Calculated properties

Compound; Symmetry; System; Theory; Remark; Result; observed
K4CdP2; R-3m; uniaxial strain ε = +0.8% along [11-20]; DFT (r2SCAN); -; lowest zone-centre optic mode frequency (negative when imaginary) 51.87 cm-1; -
ordered Cd0.25Zn0.75Te; Amm2; uniaxial strain ε = +1.6% along [001]; HSE06@PBE; -; computed E_gap 1.6 eV; -
HfZrO4; P-4m2; -; DFT (PBE); -; "crystal density 8.087 g/cc; avg. NN distance rNN 2.073 Å; a-axis length 3.609 Å; unit-cell edge length c 5.262 Å; mean bond length between the Zr site and its 4 nearest neighbours 2.076 Å"; -
MoSeTe; -; 2D slab; DFT (PBE); -; mean in-plane stiffness (2D Young's modulus) 90.94 N/m; -
CuCo2Ge2; Pmma; (100)-plane biaxial strain: -1.6%; MACE-MPA-0 (machine-learned potential); -; volume 13 Å3/atom; -
cubic PbTiO3; -; -; DFT (PBE); -; volume 13 Å3/atom; PbTiO3 (P4mm): volume 12.62 Å³/atom (298 K, diffraction)
NaAuBr2; R-3m; under 1 GPa; DFT (r2SCAN); -; me* 0.27 m_e; -
B20 MnSi; -; uniaxial strain ε = +1.2% along [110]; MACE-MPA-0 (machine-learned potential); -; "elastic strain energy 1.506 meV atom⁻¹; uniaxial stress (tension positive) 3.411 GPa"; -
wurtzite AlN; -; -; hybrid DFT (HSE06); -; computed E_gap 5.7 eV; band gap 6.2 eV (wurtzite, 300 K, direct)
ordered Cd0.5Mg0.5S0.2Se0.8; Cm; -; PET-MAD-S 1.6 (machine-learned potential); -; volume 27 Å3/atom; -
MgMnSe2; P-3m1; -; DFT (PBE); not the ground state; "crystal density 4.767 g/cc; avg. NN distance rNN 2.738 Å; a-axis length 3.864 Å; unit-cell edge length c 6.391 Å; mean bond length between the Se site and its 6 nearest neighbours 2.744 Å"; -
NaYSeTe; R3m; -; PET-MAD-S 1.6 (machine-learned potential); -; volume 28 Å3/atom; -
ZrSiC2; P63mc; (0001)-plane biaxial strain: -0.75%; PET-OMAD-S (machine-learned potential); -; "elastic strain energy 1.332 meV atom⁻¹; mean in-plane stress σ∥ (positive = tensile) -2.123 GPa"; -
Ca2P; R-3m; -; LAK; -; "near-Fermi-level density of states (DOS, window half-width ≈ 0.2 eV) 0.455 states/eV per atom; mean carrier speed at the Fermi energy 3.814 10⁵ m/s"; -
ordered Cs0.5Rb0.5PbBr3; P4/mmm; -; MACE-MPA-0+D3(BJ) (machine-learned potential); -; incompressibility 21 GPa; -
Fe6PtPd; P4/mmm; -; EAM (force field); -; incompressibility 148 GPa; -
Ba2ZnTeO6; Fm-3m; +2% biaxial strain parallel to (001), zero out-of-plane strain; PET-OMAD-S (machine-learned potential); without LO-TO splitting; highest phonon wavenumber at q = 0 (without LO–TO splitting) 630 cm-1; -
TaP; P63/mmc; under 5 GPa; DFT (PBEsol); without LO-TO splitting; highest phonon wavenumber at q = 0 (without LO–TO splitting) 446 cm-1; TaP (I41md) at ambient pressure: highest zone-centre phonon 411 cm⁻¹ (single crystal, Raman at room temperature)
Mn5FeGe2; Amm2; -; DFT (r2SCAN); -; volume 14 Å3/atom; -
VO2(B); C2/m; -; RPBE; -; net magnetization 0.3 Bohr magnetons per atom; -
ScAlO3 perovskite; -; uniaxial strain ε = -1.5% along [001]; DFT (PBEsol); -; "elastic strain energy 2.203 meV atom⁻¹; uniaxial stress (tension positive) -4.756 GPa"; -
delafossite CuInO2; -; -; PBE+D3(BJ); -; volume 14 Å3/atom; volume 13.60 Å³/atom (diffraction)
ordered Ge1.5Si1.5N4; P-6; -; DFT (r2SCAN); -; me* 0.36 m_e; -
alpha-quartz SiO2; -; -; PW91; -; me* 0.65 m_e; SiO2 (amorphous): electron mass 0.5 m_e (film, tunnelling effective mass, thermally grown thin oxide, Fowler-Nordheim tunnelling)
ordered Cd0.25Zn0.75O; P1; ordered P1 structure with 42% unlike-atom pairs; SevenNet-0+D3(BJ) (machine-learned potential); -; volume 13 Å3/atom; -
CaAgAs; P63/mmc; at the lattice parameters of CaAuAs; DFT (PBEsol); -; "avg. NN distance rNN 2.757 Å; mean bond length between the Ag site and its 3 nearest neighbours 2.533 Å"; -
sulvanite Cu3TaTe4; -; -; rSCAN; -; me* 0.98 m_e; -
BaSrRu2O6; Amm2; -; SevenNet-l3i5 (machine-learned potential); -; incompressibility 138 GPa; -
TaReS2Te2; P3m1; -; rev-vdW-DF2; -; ΔEf -0.4 eV per atom; -
AgMnO2; Cmcm; +3% biaxial strain parallel to (001), zero out-of-plane strain; DFT (PBEsol); -; "avg. NN distance rNN 1.989 Å; minimum distance from Ag to its nearest neighbors 2.093 Å; maximum distance from Ag to its first-shell neighbors 2.093 Å"; -
CrMnO4; P21/m; +1.6% uniaxial strain along [001], other dimensions held; MACE-MPA-0 (machine-learned potential); -; "elastic strain energy 1.927 meV atom⁻¹; uniaxial stress (tension positive) 3.545 GPa"; -
ordered W0.75Mo0.25B2; P3m1; uniaxial strain ε = +0.8% along [0001]; DFT (PBE); -; strain averaged over the two transverse directions -0.187 %; -